[DFT-PBEsol] ilmenite-type CaSnO3: lattice constant a = 5.506 Å, lattice constant c = 15.23 Å, density = 5.151 g/cm³, mean distance to the nearest neighbour = 2.106 Å, shortest distance between two atoms = 2.062 Å [measured: a = 5.487, c = 15.287 Å (diffraction); CaSnO3 (perovskite type, Pnma): density = 5.572 g/cm³ (X-ray cell volume)]
[DFT-PBE] monoclinic In3AlAs2Sb2 (Cm, No. 8): volume = 31 Å³/atom
[HSE06@PBE] Sn3GeO4 (I4mm): calculated smallest direct gap = 2.368 eV
[DFT-PBE] hafnon (HfSiO4), (110) surface, t_film = 9.4 Å: ionization potential = 7.9 eV